MgS in F-43m by r2SCAN+D3(BJ) => computed direct gap Eg,dir 4.219 eV
Y4ZnGe3 in P4/mmm by DFT-r2SCAN => average DOS within approximately ±0.2 eV of the Fermi level 0.673 states/eV per atom
CoAg7 in Fmmm by HSE12s => volume per atom 17 Å³ per atom
Rb4Li2BiSb in Amm2, +1.5% uniaxial strain along [001] by HSE12 => computed direct gap Eg,dir 1.400 eV, elastic strain energy 0.457 meV/atom, σ_uniaxial (tensile > 0) 0.241 GPa
Sr4Cd in Pm-3m by DFT-r2SCAN (remark: without LO-TO splitting) => highest Γ-point phonon frequency 143 cm⁻¹
MgZnO2 in I41/amd, -1.6% uniaxial strain along [001] by HSE12s => computed direct gap Eg,dir 5.338 eV [expt.: MgZnO2 (alloy, P63mc): band gap 4.5 eV (film)]
wolframite-type InTaO4, +1% (001) biaxial strain by DFT-HSE06 => volume per atom 12 Å³ per atom [expt.: unstrained InTaO4 (P2/c): volume 11.98 Å³/atom (diffraction)]
Na5CuO4 in C2/m by r2SCAN-L => electron effective mass m* 1.55 mₑ